Calculated properties

compound & space group & system & theory & remark & result & expt. \\
\hline
Cs$_{2}$VF$_{6}$ & Fm$\bar{3}$m, cubic & Fe substituting for vanadium, 1 in 4 & BEEF-vdW & - & net spin moment of the cell 7 μB; largest spin moment on one atom 4.133 μB & - \\
Sr$_{2}$SbBr & R$\bar{3}$m, rhombohedral & Sn substituting for Sb, 1 in 7 & MS2 & - & net spin moment of the cell 1 μB; largest spin moment on one atom 0.284 μB & - \\
Cu2CdGeTe4 & I-42m & Si substituting for Te, 1 in 16 & HSE & - & computed gap between filled and empty levels 0.000 eV & - \\
AcOBr & P4/nmm, tetragonal & neutral Ac interstitial, 24-atom cell & GGA-PBEsol & - & largest shift of a host atom 0.656 Å & - \\
BaZn$_{2}$Sb$_{2}$ & I4/mmm, tetragonal & Si substituting for Sb, 1 in 10 & HISS & - & density of states within about 0.4 eV of the Fermi level 0.211 states/eV per atom & - \\
SrLaO & P$\bar{1}$, triclinic & neutral La vacancy (site 2 of 2), 36-atom cell, from the pure elements & r²SCAN & - & formation energy 2.6 eV & - \\
BaNiGe$_{2}$ & R$\bar{3}$m, rhombohedral & - & BEEF-vdW & - & density of states within about 0.2 eV of the Fermi level 0.428 states/eV per atom; mean Fermi velocity 5.221 10⁵ m/s & - \\
Rb2CdNiF6 & Fm-3m & - & r2SCAN+rVV10 & not the ground state & largest spin moment on one atom 1.755 μB & - \\
RuH & Fm$\bar{3}$m, cubic & (110) facet, 8.4 Å film & HSE & doubtful: it includes the strain energy of another functional's geometry & surface energy 2.4 J/m² & - \\
ordered HgSn$_{0.5}$Ge$_{0.5}$AsP & C2, monoclinic & - & BEEF-vdW & - & volume 27 Å³ per atom & - \\
SrLa5Ag6 & Cmmm & (100) surface, 8.0 Å film & GGA-PBEsol & - & work function 2.9 eV & - \\
Cu2CdGeS3Te & Cm & (010) surface, 7.9 Å film & HSE & - & electron affinity 3.8 eV & - \\
VPd$_{2}$Au$_{2}$ & I4/mmm, tetragonal & - & r2SCAN+SOC & - & volume 16 Å³ per atom & - \\
AuAg4Sn & - & (010) film, about 9 Å thick (on the ordered crystal's own axes), with Sb for the outermost Sn & HSEsol & doubtful & density of states within about 0.2 eV of the Fermi level 0.341 states/eV per atom & - \\
Cs$_{2}$CaI$_{2}$Cl$_{2}$ & I4/mmm, tetragonal & - & HSE & doubtful: the cell and its end members may not have kept one structure & energy of mixing from Cs2CaI4 and Cs2CaCl4 in the I4/mmm structure 64.73 meV/atom & - \\
Zr$_{6}$MoRh & I4/mmm, tetragonal & - & r²SCAN & - & density of states within about 0.2 eV of the Fermi level 1.011 states/eV per atom & - \\
CoAgCu$_{3}$ & I4mm, tetragonal & neutral Cu vacancy (next to 4 Ag, 4 Co and 4 Cu), 25-atom cell & r²SCAN & - & net spin moment of the cell 9.383 μB; largest spin moment on one atom 1.948 μB & - \\
SbSeCl & R$\bar{3}$m, rhombohedral & free-standing 2D crystal, 2 layers & PBEsol+D3(BJ) & - & hole mass (harmonic mean over directions) 0.969 m_e & - \\
MgZn$_{5}$O$_{6}$ & C2/m, monoclinic & (100) facet, 12.8 Å film & HSE & - & electron affinity 3.2 eV & - \\
Na$_{2}$PtTe$_{2}$ & Cmc2$_{1}$, orthorhombic & neutral Te vacancy (7-fold site), 30-atom cell & HSE & - & computed widest gap near the Fermi level 0.781 eV; computed gap between filled and empty levels 0.781 eV & - \\
α-NbO$_{2}$ & I4$_{1}$/a, tetragonal & neutral H in an interstitial position, 48-atom cell, O-rich & SCAN+rVV10 & doubtful: it includes the strain energy of another functional's geometry & formation energy 0.9 eV & - \\
CuBiIn$_{4}$Se$_{8}$ & R3m, rhombohedral & - & HISS & - & computed widest gap near the Fermi level 0.346 eV; computed gap between filled and empty levels 0.346 eV & - \\
TiPd$_{3}$ & I4/mmm, tetragonal & - & EAM (force field) & - & volume 16 Å³ per atom & TiPd3 (Pm-3m): volume = 13.94 Å³/atom (diffraction) \\
Cu2GaAlO4 & Imm2 & Hg substituting for Cu (site 2 of 3), 1 in 8 & r²SCAN & - & substitution energy 2.1 eV & - \\
BaH$_{4}$O$_{3}$ & Pmc2$_{1}$, orthorhombic & neutral O interstitial, 32-atom cell & GGA-PBEsol & - & computed widest gap near the Fermi level 4.068 eV; computed gap between filled and empty levels 4.068 eV & - \\
stannite SnHgCu$_2$Te$_4$ & - & - & LDA & - & computed gap between filled and empty levels 0.000 eV & - \\
Sr$_{2}$PdAg & Fm$\bar{3}$m, cubic & (110) facet, 7.9 Å film & HSE & doubtful: it includes the strain energy of another functional's geometry & surface energy 0.5 J/m² & - \\
CaP$_{2}$N$_{4}$ & Cc, monoclinic & neutral P antisite on the N site (site 3 of 4), 28-atom cell, from the pure elements & GGA-PBEsol & - & formation energy 4.0 eV & - \\
Ta$_{5}$Pt & Cmmm, orthorhombic & - & r²SCAN & - & volume 17 Å³ per atom & - \\
LuBiO$_{4}$ & C2/c, monoclinic & (010) facet, 16.4 Å film & r2SCAN+D4 & - & computed smallest direct gap 1.230 eV & - \\
Y2Sc2In3N7 & C2/m & neutral Sc vacancy, 42-atom cell & r2SCAN+rVV10 & doubtful: the moment doesn't fit the electron count, so bands are partly filled on this k-mesh & net spin moment of the cell 2.195 μB; largest spin moment on one atom 0.332 μB & - \\
Ta4Ga2N & Pbam & - & PET-MAD-S 1.6 (machine-learned potential) & - & volume 15 Å³ per atom & - \\